DFT results

chalcopyrite ZnGeP2 (I-42d) was studied in DFT (LDA), where its lattice parameter a equals 5.389 angstrom and its unit-cell parameter c equals 10.62 angstrom. Measurements on it find a = 5.46, c = 10.76 Å (chalcopyrite).

Within DFT (r2SCAN), Se_Sb in GaAlSbAs (R3m, rhombohedral) (1/7 substitution) is found to have a lattice parameter a of 4.150 angstrom, a unit-cell parameter c of 20.62 angstrom, a ⟨d⟩ from the doped site to its 4 NNs of 2.564 angstrom and a volume change per atom of -0.809 %.

Within DFT-PBEsol, Cl substituting for O in Cs3CuO (P63/mmc) (1 in 6) is found to have a lattice parameter a of 7.826 angstrom, a unit-cell parameter c of 7.238 angstrom, a ⟨d⟩ from the doped site to its 6 NNs of 3.260 angstrom and a volume change per atom of 5.427 %.

Al_Ge in GeSi3 (C2/m, monoclinic) (1/8 substitution) was studied in DFT-PBEsol, where its lattice parameter a equals 12.91 angstrom, its unit-cell parameter b equals 3.884 angstrom, its unit-cell parameter c equals 6.748 angstrom, its ⟨d⟩ from the doped site to its 4 NNs equals 2.439 angstrom and its volume change per atom equals 0.382 %.

Hf3NbN4 (Pm-3m, cubic) was studied in DFT-PBEsol, where its lattice parameter a equals 4.464 angstrom.

CeAgZnAs2 (P3m1, trigonal) was studied in DFT-PBE, where its lattice parameter a equals 4.324 angstrom, its unit-cell parameter c equals 6.917 angstrom, its density equals 6.867 g/cm^3, its mean nearest-neighbour distance equals 2.705 angstrom and its shortest interatomic distance equals 2.626 angstrom.

Sn_Si in HfTiGe2Si2 (F222, orthorhombic) (doped with 12.5% tin) was studied in DFT-PBE, where its lattice parameter a equals 5.099 angstrom, its unit-cell parameter b equals 8.726 angstrom, its unit-cell parameter c equals 8.960 angstrom, its ⟨d⟩ from the doped site to its 10 NNs equals 2.907 angstrom and its volume change per atom equals 2.796 %.

Within DFT-PBE, In2AlN3 (Cm, monoclinic) is found to have a lattice parameter a of 12.64 angstrom, a unit-cell parameter b of 3.403 angstrom, a unit-cell parameter c of 8.099 angstrom, a density of 5.888 g/cm^3, a mean nearest-neighbour distance of 2.017 angstrom and a β angle of the conventional unit cell of 104.8 degrees.

Rb2Sn2O3 (R-3m) was studied in DFT-PBE, where its lattice parameter a equals 6.232 angstrom and its unit-cell parameter c equals 15.32 angstrom. Experimentally, it has a = 6.086, c = 15.101 Å (diffraction).

YSc2InN4 (P2/m, monoclinic) was studied in DFT (r2SCAN), where its lattice parameter a equals 5.665 angstrom, its unit-cell parameter b equals 3.297 angstrom and its unit-cell parameter c equals 5.725 angstrom.

GeSi4 (R3m, rhombohedral) was studied in DFT-PBEsol, where its lattice parameter a equals 3.881 angstrom and its unit-cell parameter c equals 47.47 angstrom.

Within DFT-PBE, Ni substituting for Zn in Zn2Al5 (C2/m) (1 in 10) is found to have a lattice parameter a of 9.535 angstrom, a unit-cell parameter b of 2.832 angstrom, a unit-cell parameter c of 8.333 angstrom, a ⟨d⟩ from the doped site to its 12 NNs of 2.751 angstrom and a volume change per atom of -1.672 %.

Si_Ga (site 2 of 2) in Ga3AlP4 (Pmm2, orthorhombic) (1/12 substitution) was studied in DFT-PBEsol, where its lattice parameter a equals 3.832 angstrom, its unit-cell parameter b equals 7.668 angstrom, its unit-cell parameter c equals 5.444 angstrom, its ⟨d⟩ from the doped site to its 4 NNs equals 2.276 angstrom and its volume change per atom equals -0.888 %.

Bi_S (next to 4 Zn) in Cd2HgZn2S5 (R3m, rhombohedral) (doped with 20% bismuth) was studied in DFT-PBE, where its lattice parameter a equals 4.113 angstrom, its unit-cell parameter c equals 53.34 angstrom, its ⟨d⟩ from the doped site to its 4 NNs equals 2.781 angstrom and its volume change per atom equals 9.344 %.

Within PBE+D3(BJ), P substituting for S (site 1 of 3) in W2S3Se (P3m1) (8.33% P) is found to have a lattice parameter a of 3.192 angstrom, a unit-cell parameter c of 12.13 angstrom, a ⟨d⟩ from the doped site to its 3 NNs of 2.408 angstrom and a volume change per atom of -0.622 %.

Within DFT-PBEsol, CsSeO4 (I41/amd, tetragonal) is found to have a lattice parameter a of 5.714 angstrom and a unit-cell parameter c of 14.60 angstrom.

Within DFT-PBEsol, TaSiC2 (R3m, rhombohedral) is found to have a lattice parameter a of 3.190 angstrom and a unit-cell parameter c of 16.57 angstrom.

Within PBE+D3(BJ), Ga_Mo (next to 6 S) in Mo2S3Se (R3m, rhombohedral) (1/8 substitution) is found to have a lattice parameter a of 3.236 angstrom, a unit-cell parameter c of 35.64 angstrom, a ⟨d⟩ from the doped site to its 6 NNs of 2.454 angstrom and a volume change per atom of 1.078 %.

TiFeS2 (P-3m1, trigonal) was studied in DFT-PBE, where its lattice parameter a equals 3.352 angstrom, its unit-cell parameter c equals 5.970 angstrom, its density equals 4.796 g/cm^3, its mean nearest-neighbour distance equals 2.433 angstrom and its average nearest-neighbor distance around Ti (CN = 6) equals 2.467 angstrom.

Within DFT-PBE, Cu3SSe2 (Cmcm, orthorhombic) is found to have a lattice parameter a of 3.857 angstrom, a unit-cell parameter b of 6.926 angstrom and a unit-cell parameter c of 17.09 angstrom.

Within DFT-PBEsol, Ag_Sr in NaCl-type strontium oxide (doped with 6.25% silver) is found to have a lattice parameter a of 5.107 angstrom, a ⟨d⟩ from the doped site to its 6 NNs of 2.577 angstrom and a volume change per atom of -1.558 %.

Within r2SCAN+D3(BJ), Bi_Mg (site 1 of 2) in Mg3H4O5 (P-3m1, trigonal) (1/12 substitution) is found to have a lattice parameter a of 3.150 angstrom, a unit-cell parameter c of 12.07 angstrom and a volume change per atom of 7.975 %.

Within DFT-PBE, Hg_In in CoCuInSb (Pmn21, orthorhombic) (1/8 substitution) is found to have a lattice parameter a of 3.978 angstrom, a unit-cell parameter b of 5.100 angstrom, a unit-cell parameter c of 7.153 angstrom, a ⟨d⟩ from the doped site to its 6 NNs of 2.688 angstrom and a volume change per atom of 0.112 %.

Within DFT-PBEsol, a (0001)-cut slab of yttria (~10 Å thick) is found to have a lattice parameter a of 5.754 angstrom, a mean nearest-neighbour distance of 2.157 angstrom and a thickness between the outermost atoms of 8.555 angstrom.

Si_Al (next to 3 Rh) in CoRhAl6 (P-6m2, hexagonal) (1/24 substitution) was studied in DFT-PBE, where its lattice parameter a equals 4.212 angstrom, its unit-cell parameter c equals 7.679 angstrom, its ⟨d⟩ from the doped site to its 3 NNs equals 2.379 angstrom and its volume change per atom equals -0.510 %.

In_Si (site 2 of 2) in Ge5Si (R3, rhombohedral) (1/4 substitution) was studied in DFT-PBE, where its lattice parameter a equals 7.005 angstrom, its unit-cell parameter c equals 20.16 angstrom, its ⟨d⟩ from the doped site to its 4 NNs equals 2.611 angstrom and its volume change per atom equals 2.285 %.

magnesite (magnesium carbonate) was studied in DFT-PBEsol, where its lattice parameter a equals 4.648 angstrom and its unit-cell parameter c equals 14.88 angstrom. Experimentally, it has a = 4.633, c = 15.013 Å (magnesite, single crystal, X-ray diffraction).

F_O (site 1 of 10) in Ta3VO10 (Pm, monoclinic) (doped with 2.5% fluorine) was studied in DFT-PBEsol, where its lattice parameter a equals 3.857 angstrom, its unit-cell parameter b equals 3.820 angstrom, its unit-cell parameter c equals 12.70 angstrom, its ⟨d⟩ from the doped site to its 2 NNs equals 2.091 angstrom and its volume change per atom equals 0.313 %.

Within DFT-PBEsol, C_N (next to 2 Al and 4 Sc) in Sc3AlN4 (Cmmm, orthorhombic) (doped with 6.25% carbon) is found to have a lattice parameter a of 6.180 angstrom, a unit-cell parameter b of 8.844 angstrom, a unit-cell parameter c of 3.107 angstrom, a ⟨d⟩ from the doped site to its 6 NNs of 2.207 angstrom and a volume change per atom of 0.761 %.

NaCuSe (P4/nmm) was studied in DFT-PBEsol, where its lattice parameter a equals 4.027 angstrom and its unit-cell parameter c equals 6.813 angstrom. In experiments on it, a = 4.1, c = 6.82 Å (diffraction).

O_N (next to 2 Ge and 1 Si) in Ge3Si3N8 (P-6, hexagonal) (1/16 substitution) was studied in DFT-PBE, where its lattice parameter a equals 7.953 angstrom, its unit-cell parameter c equals 3.027 angstrom, its ⟨d⟩ from the doped site to its 3 NNs equals 1.895 angstrom and its volume change per atom equals 1.506 %.

TiNb2Mo4 (Cm, monoclinic) was studied in DFT-PBEsol, where its lattice parameter a equals 4.513 angstrom, its unit-cell parameter b equals 3.163 angstrom and its unit-cell parameter c equals 15.82 angstrom.